Computed values

We ran DFT (LDA) on a (11-20) slab of ordered Mg0.5Cd0.5Te [R3m] (film 9.3 angstroms in thickness) and found that its electron affinity (EA) is 4.05 eV.

When a (100) slab of Sr-Al compound SrAl4 [I4/mmm] (film 6.7 angstroms in thickness) is calculated with DFT-PBE (remark: doubtful), the mean density of states in a window of roughly ±0.2 eV centred on E_F is 0.577 states/eV per atom.

We ran DFT-PBEsol on a sheet of TaWS3Se and found that its lattice parameter along the a axis is 3.262 angstrom, its b lattice parameter is 5.658 angstrom and its thickness between the outermost atoms is 3.267 angstrom.

We ran PW91 on the (100) surface of alpha-PbO2-type SnO2 [Pbcn] (9.6 Å film) and found that its calculated direct gap E_g,dir is 0.978 eV. When SnO2 (Pbcn) is measured, the band gap is 3.79 eV (film, (100) face, optical transmittance).

We ran DFT-r2SCAN on a neutral scandium vacancy defect (v_Sc) (site 3 of 3) in ordered Sc0.6Ga0.2Al0.2N [Cm] (30-atom supercell) and found that its average outward displacement of the defect's nearest neighbors is 0.101 angstrom and its largest host-atom relaxation distance is 0.199 angstrom.

When a neutral tungsten vacancy defect (v_W) in niobium tungsten sulfide (NbWS4) [Pmmn] (24-atom supercell) is calculated with PBE+D3(BJ), the mean density of states in a window of roughly ±0.4 eV centred on E_F is 0.460 states/eV per atom.

We ran DFT (LDA) on a sheet of TiOBr [Pmmn] (1 layer) and found that its mean density of states in a window of roughly ±0.2 eV centred on E_F is 0.517 states/eV per atom.

When CaCdF4 [Pmmn] is calculated with PBEsol+D3, the formation energy per atom is -3.21 eV atom⁻¹.

When the (11-20) surface of Zr4CN3 [R-3m] (4.9 Å film) is calculated with DFT-PBE, the calculated band-gap energy is 0.00 eV.

When BaPbBiSbS6 [Cm] is calculated with DFT-PBE (remark: doubtful: the cell and its end members may not have kept one structure), the mixing enthalpy with respect to C2/m Ba2BiSbS6 and C2/m Pb2BiSbS6 is -2.120 meV atom⁻¹.

We ran optB86b-vdW on a (10-10) slab of ordered Zr0.5Ti0.5 [P-3m1] (film 7.9 angstroms in thickness) and found that its mean density of states in a window of roughly ±0.2 eV centred on E_F is 1.483 states/eV per atom.

We ran r2SCAN+D4 on a neutral N vacancy (site 1 of 4) in GaAlN2 [Cm] (under -3.6% of biaxial strain in the (100) plane ({0001} on the underlying hexagonal axes), 32-atom cell) (remark: doubtful: the moment doesn't fit the electron count, so bands are partly filled on this k-mesh) and found that its calculated max. energy gap near E_F is 2.121 eV and its calculated gap between the highest occupied and lowest unoccupied levels is 0.000 eV.

We ran r2SCAN+D3(BJ) on bismuth sulfide [R-3m] and found that its lattice parameter along the a axis is 4.014 angstrom, its cell parameter along the c axis is 28.04 angstrom, its ρ is 6.545 g/cc, its mean nearest-neighbour (NN) spacing is 2.773 angstrom and its average interlayer distance d is 9.347 angstrom. Experimentally, Bi2S3 (bismuthinite, Pnma) has a density of 6.8 g/cm³ (specific gravity of mineral).

We ran DFT-r2SCAN on substitutional indium on the zinc site (In_Zn) in stannite Cu2ZnGeTe4 (on 1 of 4 sublattice sites) and found that its calculated gap between the highest occupied and lowest unoccupied levels is 0.000 eV.

When a (110) slab of Ru-Cu-Al compound Ru2Cu3Al5 [C2/m] (film 11.9 angstroms in thickness) is calculated with DFT-PBEsol, the calculated band-gap energy is 0.00 eV.

We ran rev-vdW-DF2 on an atomically thin sheet of ordered GeSe0.5Te0.5 [P2_1/m] (2-layer) (remark: doubtful: the cells may differ in a second way, such as a distortion that only some of them made, so their differences needn't come from the stated change) and found that its calculated band-gap energy is 0.41 eV.